{"compound": "Co2NiCu", "space_group": "P2_1/m, No. 11", "system": "under uniaxial strain of +3% in the [100] direction", "method": "hybrid DFT (HSE06)", "computed VBM–CBM gap [eV]": 0.00}
{"compound": "CdZn3O4", "space_group": "Cm", "method": "HSE06@PBE", "computed VBM–CBM gap [eV]": 1.95, "experimental value": "CdZn3O4 (alloy, P63mc): band gap = 2.46 eV (film, near-band-edge luminescence)"}
{"compound": "Ru3As", "space_group": "Pm-3n", "method": "hybrid DFT (HSE06)", "computed VBM–CBM gap [eV]": 0.00}
{"compound": "Nb3MoSe2Te6", "space_group": "P3m1, No. 156", "method": "TASK", "computed VBM–CBM gap [eV]": 0.00}
{"compound": "Cr2ZrS4", "space_group": "C2/m, No. 12", "system": "ISPIN = 1", "method": "hybrid DFT (HSE06)", "computed VBM–CBM gap [eV]": 0.00}
{"compound": "MgB4", "space_group": "Pnma", "system": "-1.2% biaxial strain in the (100) plane", "method": "SCAN+rVV10", "computed VBM–CBM gap [eV]": 0.48}
{"compound": "stannite-type Cu2HgSiTe4", "system": "under an applied pressure of 2 GPa", "method": "r2SCAN0", "remark": "doubtful: the k-points may have missed a band edge, or a crossing of bands", "computed VBM–CBM gap [eV]": 1.72}
{"compound": "CaH2Se2", "space_group": "P-3m1, No. 164", "system": "fixed CaH2S2 cell", "method": "HISS", "computed VBM–CBM gap [eV]": 3.91}
{"compound": "Al3AsSb2", "space_group": "Cm, No. 8", "method": "DFT (r2SCAN)", "computed VBM–CBM gap [eV]": 0.00}
{"compound": "B2Se3", "space_group": "P3_121, No. 152", "method": "DFT (r2SCAN)", "computed VBM–CBM gap [eV]": 2.01}
{"compound": "TiCr2S6", "space_group": "C2/m, No. 12", "method": "hybrid DFT (HSE06)", "computed VBM–CBM gap [eV]": 0.00}
{"compound": "Rb2MnCl6", "space_group": "Fm-3m, No. 225", "system": "parallel spins", "method": "PBEsol+U", "computed VBM–CBM gap [eV]": 0.50}
{"compound": "C8H5FN2O6", "space_group": "P-1", "method": "HISS+SOC", "computed VBM–CBM gap [eV]": 4.33}
{"compound": "L12 Fe3Ga", "system": "under uniaxial strain of -0.75% in the [111] direction", "method": "HISS", "computed VBM–CBM gap [eV]": 0.00}
{"compound": "Sc2In3AlN6", "space_group": "P3m1, No. 156", "system": "biaxially strained by +2.4% in the (0001) plane", "method": "DD-r2SCANH", "computed VBM–CBM gap [eV]": 2.30}
{"compound": "Ge6Se5Te", "space_group": "C2/m, No. 12", "method": "AM05", "remark": "doubtful: the gap is so narrow that the bands may be crossed or inverted", "computed VBM–CBM gap [eV]": 0.03}